When SO3 (P6322) is calculated with r2SCAN meta-GGA, the V/N is 7 A^3/atom. In the lab, SO3 (Pna21) shows a volume of 14.34 Å³/atom (diffraction).